First-principles data

Q: What does rev-vdW-DF2 give for LiBaSb (P-6m2) (on the lattice of LiBaAs) (remark: without LO-TO splitting)?
A: The ω_max(Γ) is 436 cm⁻¹.

Q: What does HSE06 give for Si₅C (Imm2)?
A: The volume per atom is 16.3 Å³ per atom.

Task: estimate the PET-OMat-S+D3(BJ) (machine-learned potential) result for Tl₂Ga₂Se₃Te (R3m) (+1.6% biaxial strain in the (0001) plane).
Answer: volume per atom 29.5 Å³ per atom

Task: estimate the HSE06 result for SrCu₂O₃ (Cmmm).
Answer: volume per atom 13.3 Å³ per atom

Q: What does r²SCAN give for CsNaIn₂Br₄ (P2/m)?
A: The lowest zone-center optical phonon frequency (negative if imaginary) is -34.97 cm⁻¹, the direction-averaged optical dielectric constant is 3.601 and the orientationally averaged refractive index in the long-wavelength limit is 1.898.

Task: estimate the GGA-PBEsol result for Y₂GeC (R3̄m) (on the lattice of Y2SnC).
Answer: electronic density of states near the Fermi level (within about 0.2 eV) 0.326 states/eV per atom and average vF 5.507 10⁵ m/s

Q: What does PET-OMat-S (machine-learned potential) give for copper germanium telluride (Cu₂GeTe₃) (P31m)?
A: The stiffness matrix element C44 is 12.08 GPa, the Poisson's ratio from the Hill-averaged bulk and shear moduli is 0.392, the longitudinal sound speed in the polycrystalline material is 3.269 km/s, the shear sound speed (polycrystalline) is 1.376 km/s and the elastic Debye temperature θD is 153.0 K.

Q: What does r²SCAN give for NaCd₂InSe₃S (Cm)?
A: The volumetric mass density is 4.574 g cm⁻³, the average distance from each atom to its closest neighbor is 2.571 Å, the lattice parameter a is 8.909 Å, the lattice parameter b is 8.811 Å, the cell parameter along the c axis is 7.299 Å and the conventional-cell β is 126.8 deg.

Task: estimate the HISS result for At₂I (C2).
Answer: calculated direct gap Eg,dir 1.788 eV

Task: estimate the r²SCAN result for wurtzite beryllium monoxide (P6₃mc) (+6.75% shear strain between [1-100] and [11-20]).
Answer: static dielectric constant 7.0
Experiment gives unstrained BeO (P63mc) a static permittivity of 6.7 (ceramic).

Task: estimate the GGA-PBEsol result for Mg3AsClI2 (Pm).
Answer: static dielectric constant 7.3

Q: What does r²SCAN give for Ti₄GeC₂S (P6̄m2)?
A: The phonon-limited basal-plane resistivity at room temperature is 30.32 μΩ·cm, the electron-phonon coupling strength λ is 0.417 and the conduction-electron mean free path at room temperature is 5.800 nm.

Q: What does r²SCAN give for Co₃NiGeSi₃ (R3)?
A: The lattice parameter a is 6.271 Å, the cell parameter along the c axis is 7.757 Å, the volumetric mass density is 7.399 g cm⁻³ and the average distance from each atom to its closest neighbor is 2.314 Å.

Q: What does r²SCAN give for Rb₂SeCl₄IBr (I4mm) (-1.2% biaxial strain in the (110) plane)?
A: The lattice parameter a is 7.482 Å, the cell parameter along the c axis is 10.14 Å, the volumetric mass density is 3.501 g cm⁻³, the average distance from each atom to its closest neighbor is 2.750 Å, the minimum first-shell distance around Se is 2.418 Å and the largest Se–ligand distance in the first coordination shell is 2.755 Å.

Q: What does r²SCAN give for LaZrTaO₆ (P3̄1c) (on the lattice of LaTiTaO6)?
A: The average distance from each atom to its closest neighbor is 2.023 Å and the avg. NN distance at the Zr site (6 neighbors) is 2.054 Å.

Task: estimate the LDA result for PdCu3 (I4/mmm).
Answer: ΔHf -0.08 eV atom⁻¹

Task: estimate the RPA@r2SCAN result for Na₂AlH₅ (P4/mmm).
Answer: ΔHf -0.23 eV atom⁻¹

Q: What does r²SCAN give for Cs4Bi3SbN4 (Cm)?
A: The ΔHf is -0.32 eV atom⁻¹.

Task: estimate the GGA-PBEsol result for Mn2CoGe (F-43m) (-1.5% uniaxial strain along [001]).
Answer: electronic density of states near the Fermi level (within about 0.2 eV) 0.817 states/eV per atom, average vF 1.254 10⁵ m/s, spin polarization near the Fermi level 97.23 %, largest single-site spin moment (m_max) 2.623 μB, E_strain 0.900 meV/atom and uniaxial stress (tension positive) -1.930 GPa

Task: estimate the SevenNet-0 (machine-learned potential) result for Sr₅CaAg₄Zn₂ (C2/m) (at 2 GPa) (remark: without LO-TO splitting).
Answer: ω_max(Γ) 142 cm⁻¹

Q: What does r2SCAN+D3(BJ) give for Bi3AsO4F4 (P1)?
A: The volumetric mass density is 6.909 g cm⁻³, the average distance from each atom to its closest neighbor is 2.021 Å, the lattice parameter b is 6.303 Å, the cell parameter along the c axis is 6.411 Å and the avg. NN distance at the Bi site (3 neighbors) is 2.161 Å.

Task: estimate the GGA-PBEsol result for elemental silicon-III (+1.2% uniaxial strain along [111]) (remark: metallic, and in good metals electrons carry most of the heat; the lattice part leaves out scattering by electrons, so may be too high).
Answer: lowest zone-center optical phonon frequency (negative if imaginary) 150.1 cm⁻¹, isotropic average of the lattice thermal conductivity tensor at room temperature 13.93 W/(m K), κ_lat ⊥ c at room temperature 13.80 W/(m K), c-axis lattice thermal conductivity at room temperature 14.18 W/(m K) and direction-averaged lattice contribution to the thermal conductivity at room temperature with every element isotopically pure 14.16 W/(m K)
As measured, unstrained Si (Ia-3) has a thermal conductivity of 20 W/(m K) (polycrystal, 300 K, measured total).

Q: What does PBEsol+SOC give for GeSSe (P2₁/m)?
A: The electronic density of states near the Fermi level (within about 0.2 eV) is 0.112 states/eV per atom.

Task: estimate the r²SCAN result for TiZn₂Si (P4/mmm) (-2% biaxial strain in the (001) plane).
Answer: volume per atom 13.6 Å³ per atom